First-principles data

Crystal & Symmetry & Case & Functional & Remark & Result & measured \\
\hline
Zr$_2$TiNb$_6$ & Fmmm & at 6 GPa & PBEsol & - & lowest zone-center optical phonon frequency (negative if imaginary) 98.78 cm^-1 & - \\
AgGa3As2Se2 & P-4m2 & - & LDA & - & lowest zone-center optical phonon frequency (negative if imaginary) 33.95 cm^-1 & - \\
trigonal BaSi2 & P-3m1 & +1.5% biaxial strain in the (0001) plane & r2SCAN & - & out-of-plane strain normal to (0001) -1.006 % & - \\
Zn$_3$Ru & P6$_3$/mmc & - & LDA & - & ΔH$_f$ -0.11 eV/atom & - \\
VBr$_2$ & P-3m1 & - & DD-r2SCANH & - & maximum atom-resolved spin moment 2.742 Bohr magnetons & - \\
CsRbLi$_2$Zn$_2$O$_4$ & C222 & - & rMS-RPBEl & doubtful & harmonic average of the effective mass of holes over crystal directions 2.832 m_e & - \\
YClI$_2$ & C2/m & - & mBEEF & - & average electron effective mass 1.78 m_e & - \\
TaNbVW & F-43m & - & mBEEF & - & atomic volume 15.7 Å³/atom & - \\
SrO & P6$_3$/mmc & - & M06-SX & - & atomic volume 20.7 Å³/atom & SrO (Fm-3m): volume 17.01 Å³/atom (diffraction) \\
Ba2V2Se2OF2 & I4/mmm & +1.5% uniaxial strain along [100], other dimensions held & r2SCAN & not the ground state & lowest zone-center optical phonon frequency (negative if imaginary) 68.23 cm^-1 & - \\
In2AlSb3 & Cm & - & PBEsol & - & ΔH$_f$ 0.01 eV/atom & - \\
Ga$_2$Al$_2$N$_3$Sb & Cm & - & HSE03+SOC & - & calculated band-gap energy 0.00 eV & - \\